Computed values

* La1 N3 W1 (space group Pna2_1, orthorhombic): G0W0 from r2SCAN minimum over k of Ec(k) − Ev(k) in r2SCAN-based G0W0 1.40 eV, lowest direct bandgap relative to the fundamental bandgap (one-shot GW from r2SCAN) 0.00 eV; vs experimental value: La1 N3 W1 (R3c): smallest direct gap = 2.2 eV (powder)
* Ba2 C1 O6 Si1 (space group P2_1, monoclinic): DFT-HSE06 calculated band gap 6.67 eV
* Na2CdO2 (space group Iba2): DFT-r2SCAN ΔHf -1.30 eV per atom
* F1 H1 O1 Sr1 (space group Cm, monoclinic): r2SCAN+rVV10 calculated smallest valence-to-conduction band separation at the same k-point 5.62 eV
* Co1 F6 Hf1 (space group R-3m, rhombohedral): r2SCAN+U volumetric mass density 4.46 g/cm^3, E_compound − E_competing phases 19 meV per atom
* S2 Te1 Tm2 (space group Immm, orthorhombic): DFT-r2SCAN cell volume per atom 24.0 A^3/atom
* F6 Ni1 Sn1 (space group R-3, rhombohedral): DFT-HSE06 decrease in HSE06 Eg on switching to the FM configuration 0.11 eV, HSE06 band gap in the ferromagnetic state 5.30 eV
* gamma-NaFeO2: PBE+U magnetic moment per atom 0.00 μB per atom; vs experimental value: NaFeO2 (R-3m): saturation moment per atom = 1.25 μB (in a saturating field, pulsed-field magnetization to 25 T)
* Bi1 Hg3 I1 O4 (space group R3, rhombohedral): optB86b-vdW cell volume per atom 26.4 A^3/atom
* powellite (CaMoO4): DD-r2SCANH with spin-orbit coupling smallest vertical gap relative to the band gap Eg, both from DD-r2SCANH 0.00 eV
* CrMoO4 (space group Pc): r2SCAN+U cell volume per atom 10.5 A^3/atom
* Sm5CuBi3 (space group Pnma): DFT-r2SCAN ΔHf -0.81 eV per atom
* SnBi2 (space group R-3m): DFT-r2SCAN ΔHf 0.05 eV per atom
* Bi1 Na2 Pb1 Tl4 (space group I4/mmm, tetragonal): DFT-PBEsol calculated band gap 0.00 eV
* Ca1 O7 Rb1 (space group Pm, monoclinic): DFT-r2SCAN cell volume per atom 15.7 A^3/atom
* Ga3 V1 (space group I4/mmm, tetragonal): DFT-PBE K0 115 GPa
* O3 U1 (space group P6_322, hexagonal): DFT-r2SCAN magnetic moment per atom 0.00 μB per atom
* Cl6 K2 Tc1 (space group Fm-3m, cubic), bands: r2scan: constrained RPA (on r2SCAN's bands without spin) on-site Coulomb repulsion U in the frontier d bands from constrained RPA 3.5 eV, constrained-RPA Hund's rule coupling in the frontier d manifold 0.27 eV, U/W for the frontier d manifold in the constrained random-phase approximation 6.23, ratio of the intersite electron-transfer energy cost to the hopping-induced orbital broadening 7.26
* Na3BP2 (space group C2/c): r2SCAN+rVV10 ΔHf -0.43 eV per atom
* I6 Mn1 Tc1 (space group R3, rhombohedral): r2SCAN+U+rVV10 volumetric mass density 5.32 g/cm^3, E_compound − E_competing phases -10 meV per atom
* Co5 Pm1 (space group P6/mmm, hexagonal): DFT-r2SCAN (remark: 4f moments left out) magnetic moment per atom 1.33 μB per atom
* B1 F1 O1 (space group Amm2, orthorhombic): DFT-HSE06 calculated band gap 8.90 eV
* Gd2 Ni1 (space group Pnma, orthorhombic): DFT-PBE magnetic moment per atom 0.00 μB per atom
* Cs2BaPbF6 (space group R3): DFT-r2SCAN cell volume per atom 23.4 A^3/atom